{"compound": "Ca-Ga-Sn compound Ca3Ga2Sn2", "space_group": "Immm", "method": "DFT-r2SCAN", "cell volume per atom [Å3/atom]": 27.3}
{"compound": "ThTiO4 (thorium titanium oxide)", "space_group": "I41/a", "method": "r2SCAN+rVV10", "cell volume per atom [Å3/atom]": 13.0}
{"compound": "Zr5TaSi4 (zirconium tantalum silicide)", "space_group": "P4/mbm", "method": "DFT-r2SCAN", "cell volume per atom [Å3/atom]": 18.2}
{"compound": "Li-Fe-Pd compound Li2FePd3", "space_group": "Cmmm", "method": "DFT-r2SCAN", "cell volume per atom [Å3/atom]": 13.3}
{"compound": "huntite-type LaFe3(BO3)4", "method": "DFT-HSE06", "cell volume per atom [Å3/atom]": 10.3, "experimental value": "volume = 10.09 Å³/atom (diffraction)"}
{"compound": "Ca5Al2Sb6 (calcium aluminum antimonide)", "space_group": "Pbam", "method": "DFT-HSE06", "cell volume per atom [Å3/atom]": 29.3}
{"compound": "Mg3MnO4", "space_group": "I4/mmm", "method": "r2SCAN+U", "cell volume per atom [Å3/atom]": 9.8}
{"compound": "Co-Ru-Al compound CoRu6Al", "space_group": "P4/mmm", "method": "DFT-r2SCAN", "cell volume per atom [Å3/atom]": 13.3}
{"compound": "Ni-Pt compound Ni3Pt2", "space_group": "P-1", "method": "DFT-r2SCAN", "cell volume per atom [Å3/atom]": 12.7}
{"compound": "AuSi15C16", "space_group": "I-43m", "method": "DFT-r2SCAN", "cell volume per atom [Å3/atom]": 10.6}
{"compound": "Na2ZnRhO4", "space_group": "P2/m", "method": "DFT-HSE06", "cell volume per atom [Å3/atom]": 10.8}
{"compound": "CdHfO3 (cadmium hafnium oxide)", "space_group": "Pnma", "method": "DFT-r2SCAN", "cell volume per atom [Å3/atom]": 12.4}